First-principles data

## ordered In0.5Ga0.5S, free-standing 2D crystal, bilayer, parallel stacking, S above subsurface S
PBE+D3(BJ) results
calculated E_g: 1.3 eV

## CaBrCl (#10), 1/1 SL
PBE0@PBE results
calculated E_g: 7.2 eV

## intermetallic PtNiZn2 (#47)
GGA-PBE results
calculated E_g: 0.0 eV

## In2GaAs3 (indium gallium arsenide) (#119)
r²SCAN results
calculated E_g: 0.2 eV

## intermetallic TiWCo4Al2 (#123), 2/2 SL
PW91 results
calculated E_g: 0.0 eV

## HfZrCoP (hafnium zirconium cobalt phosphide) (#6), 1/1 SL
GGA-PBEsol results
calculated E_g: 0.0 eV

## Li2Cu2TiS4 (I-42m), 1 + 1 superlattice
r²SCANh results
calculated E_g: 2.4 eV

## SnSiCS, free-standing 2D crystal, bilayer, 180° twist, Sn on top of S
HSE03 results
remark: doubtful: the run may have ended in a false, metastable or unconverged electronic or spin state
calculated E_g: 0.0 eV

## MgGeAs2 (#122)
GLLB-SC results
calculated E_g: 1.6 eV

## Bi2Se3 (bismuth selenide), free-standing 2D crystal, bilayer, 180° twist, Se on top of Se
LDA results
calculated E_g: 0.6 eV

## ordered BaTe0.5Se0.5 (#129), 4/4 SL
GGA-PBE results
calculated E_g: 1.8 eV

## Sc2SeTe2, free-standing 2D crystal, parallel-stacked bilayer, Te on top of Sc
HSE03 results
calculated E_g: 1.0 eV

## HfZrW2C2 (hafnium zirconium tungsten carbide) (#156), 1/1 SL
GGA-PBE results
calculated E_g: 0.0 eV

## WS2 (tungsten sulfide), free-standing 2D crystal, bilayer, 180° twist, S on top of W
rev-vdW-DF2 results
calculated E_g: 1.4 eV

## intermetallic TiRuPtCu (#47)
optB86b-vdW results
calculated E_g: 0.0 eV

## Pt2SeSTe2 (P3m1), 1 + 1 superlattice
GGA-PBE results
calculated E_g: 0.0 eV

## Tl2TeCl6 (Fm-3m)
GGA-PBEsol results
calculated E_g: 2.2 eV

## HgAl2S4 (mercury aluminum sulfide) (#82)
r²SCAN+D3(BJ) results
calculated E_g: 2.7 eV

## intermetallic SrGa2 (#141)
GGA-PBEsol results
calculated E_g: 0.0 eV

## GaP (gallium phosphide)
GW (G0W0 from PBE) results
calculated E_g: 2.1 eV
measured: band gap 2.3 eV (zincblende, 300 K)

## InGaAl2N4 (indium gallium aluminum nitride) (#82), 1/1 SL
GGA-PBE results
calculated E_g: 1.9 eV

## SnCdS2 (tin cadmium sulfide) (#166)
HSE results
calculated E_g: 0.8 eV

## LaScAl2O6 (lanthanum scandium aluminum oxide) (#123), 2/2 SL
LDA results
calculated E_g: 1.7 eV

## Cs2Sn2IBrCl4 (P4/mmm), 2 + 2 superlattice
HSE06@PBE results
remark: doubtful: differences from other cells or methods may come from unequal k-meshes, smearings or other settings
calculated E_g: 1.3 eV

## intermetallic FeCoPtNi (#160)
r²SCAN results
calculated E_g: 0.0 eV

## ScGaO3 (scandium gallium oxide) (#161)
r²SCANh results
calculated E_g: 5.5 eV

## intermetallic MoNi3 (#59)
r²SCAN results
calculated E_g: 0.0 eV

## ordered Cd0.5Zn0.5Se (#115)
GW (G0W0 from PBE) results
calculated E_g: 1.4 eV
measured: Cd0.5Zn0.5Se (alloy, F-43m): band gap 2.1 eV (experimental value quoted from Adachi's 2009 compilation)

## TiCoSi (titanium cobalt silicide) (#62)
r²SCAN results
calculated E_g: 0.0 eV

## SrPbPI, free-standing 2D crystal, parallel-stacked bilayer, Pb on top of I
rev-vdW-DF2 results
calculated E_g: 0.0 eV

## SbGaSe2Te, sheet, two layers, turned 180°, Se over Sb
PBE+D3(BJ) results
calculated E_g: 0.0 eV

## PtNiGeSi (#6)
GGA-PBEsol results
calculated E_g: 0.0 eV